Calculations on IrAl3 [P2/c] with OFR2 yield a volume of 14.3 Å³ per atom.
With PET-OMat-S (machine-learned potential), we obtain for SiGeO4 [No. 9] a volume of 16.2 Å³ per atom.
Calculations on Y3RhGa3Si2 [No. 189] with HSE06 hybrid DFT yield a volume of 19.0 Å³ per atom.
With SevenNet-l3i5 (machine-learned potential), we obtain for Sn7C [No. 25] (+1.5% uniaxial deformation along [001]) a volume of 30.1 Å³ per atom.
With r²SCAN+rVV10, we obtain for beta-arsenic telluride [No. 166] ((0001) plane strained biaxially by +0.8%) a volume of 28.4 Å³ per atom. In the lab, unstrained As2Te3 (C2/m) shows a volume of 28.47 Å³/atom (diffraction).
With r2SCAN meta-GGA, we obtain for PbNbNO2 [No. 108] a volume of 14.1 Å³ per atom.
Calculations on Mg4ZnHgO6 [No. 12] with MACE-MPA-0 (machine-learned potential) yield a volume of 10.7 Å³ per atom.
Calculations on rhombohedral bismuth selenide (-1.2% uniaxial deformation along [11-20]) with rVV10 yield a volume of 29.8 Å³ per atom. Experimentally, unstrained Bi2Se3 (R-3m) has a volume of 28.38 Å³/atom (diffraction).